Computed values

1. AuGaS2 [No. 166]: PBEsol on HSE06 bands with spin–orbit coupling electron mobility at 300 K (mean over directions) 286.0 cm²/(V s), electron mobility at 300 K (in the basal plane) 265.2 cm²/(V s), electron mobility at 300 K (along c) 327.7 cm²/(V s), hole mobility at 300 K (mean over directions) 50.73 cm²/(V s), hole mobility at 300 K (in the basal plane) 43.95 cm²/(V s), hole mobility at 300 K (along c) 64.30 cm²/(V s)
2. HfZrMo2 [No. 123]: PET-OMAD-S (machine-learned potential) volume 18 Å³ per atom
3. Tl2AgBiCl6 [No. 225]: mBJ hole mass (harmonic mean over directions) 0.465 m_e
4. AgCuAl4 [P4/mmm]: LDA density of states within about 0.2 eV of the Fermi level 0.255 states/eV per atom
5. HgCdS2 [No. 8]: HSE06 volume 26 Å³ per atom
6. YRh2Sn [I4/mmm]: HISS lowest optical phonon at the zone centre (negative if imaginary) 130.3 cm⁻¹
7. CoPt2Ni [No. 123]: PBEsol density of states within about 0.2 eV of the Fermi level 1.257 states/eV per atom, mean Fermi velocity 3.253 10⁵ m/s, spin polarisation near the Fermi level -62.59 %, largest spin moment on one atom 1.935 μB
8. VAu4 [I4/mmm], -3% biaxial strain in the (001) plane: HSE06 density of states within about 0.2 eV of the Fermi level 0.429 states/eV per atom, mean in-plane stress, positive in tension -4.354 GPa
9. V3Ir5 [Amm2]: MS2 density of states within about 0.2 eV of the Fermi level 0.754 states/eV per atom
10. SrMg2InAl [No. 107]: PET-OMAD-S (machine-learned potential) shear modulus (Hill average) 14.66 GPa, Young's modulus (Hill average) 38.91 GPa, elastic constant C11 41.99 GPa, elastic constant C12 37.67 GPa, elastic constant C13 28.20 GPa, elastic constant C33 68.82 GPa
11. Sn5Ge2Si3 [R3m]: LDA volume 27 Å³ per atom
12. LiCaBO3 [P-1]: MACE-MPA-0+D3(BJ) (machine-learned potential) lowest optical phonon at the zone centre (negative if imaginary) 100.2 cm⁻¹
13. BeCdSe2 [No. 122]: PBEsol hole mass (harmonic mean over directions) 0.353 m_e, shear modulus (Hill average) 29.01 GPa, Young's modulus (Hill average) 75.63 GPa, elastic constant C11 95.41 GPa, elastic constant C12 52.85 GPa
14. InGaTe3 [No. 36]: r2SCAN+D3(BJ) highest zone-centre vibration of the computed cell 230.7 cm⁻¹
15. Mg2Si [P4/nmm]: vdW-DF3-opt2 computed band gap 0.0 eV [experiment: Mg2Si (Fm-3m): band gap 0.77 eV (extrapolated to 0 K)]
16. LiCuS [No. 194]: HSE06 energy of formation -0.8 eV per atom